Simulation summary

When KI (space group Fm-3m) is calculated with hybrid DFT (HSE06), the average volume per atom is 45.6 Å³/atom. When KI (Fm-3m) is measured, the volume is 43.78 Å³/atom (diffraction).
We ran revTPSS on AgAsSe2 (space group R-3m) and found that its average volume per atom is 21.0 Å³/atom. When it is measured, the volume is 22.54 Å³/atom (diffraction).
When calcite-type iron carbonate is calculated with DFT-LDA, the average volume per atom is 8.9 Å³/atom. Experiment gives it a volume of 9.75 Å³/atom (diffraction).
When Heusler Pd2ZrAl (space group Fm-3m) is calculated with PBE0, the average volume per atom is 16.5 Å³/atom.
When hexagonal yttrium manganite (space group #185) is calculated with r2SCANh, the average volume per atom is 12.3 Å³/atom. Experimentally, it has a volume of 12.49 Å³/atom (diffraction).
When La4Cu6MnS10 (space group P-1) is calculated with DFT (PBEsol), the average volume per atom is 18.5 Å³/atom. Experiment gives La4Cu6MnS10 (P-1) a volume of 19.36 Å³/atom (diffraction).
When monoclinic yttrium chloride (space group #12) is calculated with r2SCAN+D3, the average volume per atom is 30.3 Å³/atom. As measured, YCl3 (C2/m) has a volume of 31.05 Å³/atom (diffraction).
When jamesonite (Pb₄FeSb₆S₁₄) is calculated with hybrid DFT (HSE06), the average volume per atom is 25.1 Å³/atom. Experimentally, it has a volume of 24.14 Å³/atom (diffraction).